1. WZnAl₂ (space group I4̄m2): r²SCAN mass density 8.688 g cm⁻³, mean nearest-neighbour (NN) spacing 2.618 Å, lattice constant a 3.702 Å, cell parameter along the c axis 8.455 Å, minimum distance from W to any other atom 2.618 Å
2. C₁₈H₄F₄N₄S₄ (space group P1̄), at 4.5 GPa: HISS theoretical energy gap 1.76 eV
3. La₂AuAgSi₂ (space group P6̄m2): HSE06 (remark: doubtful: it includes the strain energy of another functional's geometry) formation energy per atom -0.77 eV per atom
4. MoAl₂SbO₈ (space group Cmmm): TASK (remark: not the ground state) magnetic moment 0.08 μ_B/atom
5. C6H11NO5 (space group P1), +1% uniaxial strain along [010]: PET-OMAD-S+D3(BJ) (machine-learned potential) cell volume per atom 7.8 Å³/atom [lab value: unstrained C6H11NO5 (P1): volume = 8.15 Å³/atom (150 K, diffraction)]
6. W2MoCo (space group R-3m): PBEsol minimum optical phonon frequency ω_min at the Γ point (imaginary modes negative) -36.33 cm⁻¹
7. C₁₆H₁₂O₂ (space group P2₁): HSE06+D3 cell volume per atom 9.8 Å³/atom
8. Ru₂CoAl₂ (space group I4/mmm): PET-OMat-S (machine-learned potential) formation energy per atom -0.23 eV per atom